DFT (PBEsol) predicts that Pb3HfTiO7 in I4mm, tetragonal has an electron effective mass of 0.75 m_0.

RPBE gives Ti4C3 in R-3m, rhombohedral (on the lattice of Al4C3) a computed bandgap of 0.00 eV.

DFT-LDA predicts that Pb2TiZrO6 in Pmm2 has an enthalpy of formation of -2.71 eV/atom.

LAK predicts that IrMn in P4/mmm, tetragonal (-1.5% uniaxial strain along [110]) (remark: doubtful) has a magnetic moment of 1.51 Bohr magnetons per atom.

PET-OMat-S (machine-learned potential) predicts that hcp Ir in P63/mmc (at 5 GPa) has a volume of 14.4 Å^3/atom. When Ir (Fm-3m) at ambient pressure is measured, the volume is 14.15 Å³/atom (diffraction).

DFT (PBEsol) predicts that InScN2 in P3m1, trigonal has a compression modulus of 127 GPa.

r²SCAN+D4 gives InGaP2 in Cm, monoclinic (+0.75% uniaxial strain along [100]) a direction-averaged hole mass mh (harmonic mean) of 0.227 m_0.

PET-OMat-S (machine-learned potential) predicts that NiCu2 in Fm-3m, cubic (remark: without LO-TO splitting) has a highest phonon wavenumber at q = 0 (without LO–TO splitting) of 264 cm⁻¹.

DFT (PBEsol) predicts that a two-dimensional structure of tungsten telluride (-0.8% biaxial strain in its plane) has a computed bandgap of 0.00 eV.

PET-OMAD-S (machine-learned potential) gives Ba3Ca in Fm-3m, cubic a relative energy vs. the P63/mmc polymorph of -2.50 meV/atom.

CHGNet 0.3.0 (machine-learned potential) gives NaMnSb in P4/nmm, tetragonal (+1% uniaxial strain along [110]) an E_strain of 0.226 meV/atom and a σ_uniaxial (tensile > 0) of 0.297 GPa.

DFT-LDA predicts that CdZn4Te5 in I-4m2, tetragonal (+0.5% uniaxial strain along [001]) has an electron effective mass of 0.08 m_0.

DFT (PBEsol) predicts that zinc silicon nitride in R3m, rhombohedral (-1.5% uniaxial strain along [11-20]) has a frequency of the lowest Γ-point optical mode (negative values denote imaginary frequencies) of 159.1 cm⁻¹.

DFT (PBEsol) gives LiAgH2 in R-3m, rhombohedral a theoretical density of 5.339 g/cm^3, an average distance from each atom to its closest neighbor of 2.074 Å, a unit-cell parameter a of 2.957 Å, a c of 14.39 Å and a mean H-site bond distance (CN = 3) of 2.061 Å.

r2SCAN meta-GGA gives Y3CF5 in P-62m, hexagonal a unit-cell parameter a of 6.542 Å, a c of 3.503 Å, a theoretical density of 4.780 g/cm^3 and an average distance from each atom to its closest neighbor of 2.273 Å.

DFT (PBEsol) predicts that BaSnTi2O6 in P4/mmm (remark: doubtful) has an electron effective mass of 0.61 m_0.